silver aluminum sulfide (space group Pna2₁) was studied in r2SCAN+SOC, where its r²SCAN bandgap including SOC equals 2.65 eV. In the lab, AgAlS2 (I-42d) shows a band gap of 3.13 eV (single crystal, room-temperature gap).
the hafnium nitride Hf₃N₂ (space group P3̄m1) was studied in r2SCAN, where its position of the reflectivity dip equals 600 nm and its reflectance at the local minimum of the reflection spectrum equals 46 %.
Within r2SCAN, SrLa₅In₃ intermetallic (space group P6̄2m) is found to have a strontium 4d density of states at the Fermi energy per eV per strontium atom of 0.14, a lanthanum 5d density of states at the Fermi energy per eV per lanthanum atom of 0.48, a lanthanum 4f density of states at the Fermi energy per eV per lanthanum atom of 0.053, an indium 5s density of states at the Fermi energy per eV per indium atom of 0.010 and an indium 5p density of states at the Fermi energy per eV per indium atom of 0.27.
the molybdenum chromium silicide Mo₂CrSi (space group P4₂/mmc) was studied in r2SCAN, where its average partial charge on molybdenum by Bader partitioning equals 0.13 e, its average partial charge on chromium by Bader partitioning equals 0.45 e and its average partial charge on silicon by Bader partitioning equals -0.71 e.